compound, symmetry, case, functional, remark, magnetic moment per atom [μB per atom], expt.
Zr2VS4Se2, P3m1, at 6 GPa, optPBE-vdW, -, 0.08, -
triclinic BiCu2SrF8, P-1, on the lattice of SrAg2BiF8, PBEsol, -, 0.08, -
rhombohedral Cu4AgPt2Ru, R-3m, -, r2SCAN, -, 0.29, -
cubic Ni7Co, Fm-3m, "-1.5% biaxial strain in the (001) plane, other dimensions held", LDA, -, 0.73, -
cubic Co3Pt, Pm-3m, -, r2SCAN, -, 1.56, -
tetragonal Zn4Cu3Mn, P4/mmm, "+1.5% biaxial strain in the (100) plane, other dimensions held", PBEsol, -, 0.33, -
hexagonal Ni3Co, P-6m2, -, r²SCAN+rVV10, -, 1.03, "Ni3Co (alloy, Fm-3m): saturation moment per atom = 0.9625 μB (magnetic induction)"
monoclinic Cu5Co2Al, C2/m, -, PBEsol, -, 0.22, -
tetragonal Co2Ru3, I4/mmm, -2.4% uniaxial strain along [001], PBEsol, doubtful, 0.49, -
hexagonal GaFe6Ge, P-6m2, -, WC, -, 1.62, -
HfZrV2N4, P3m1, -, mBEEF, -, 0.20, -
UIr2Ge2, I4/mmm, "+3% biaxial strain in the (001) plane, other dimensions held", PBEsol+SOC, not the ground state; doubtful, 0.35, -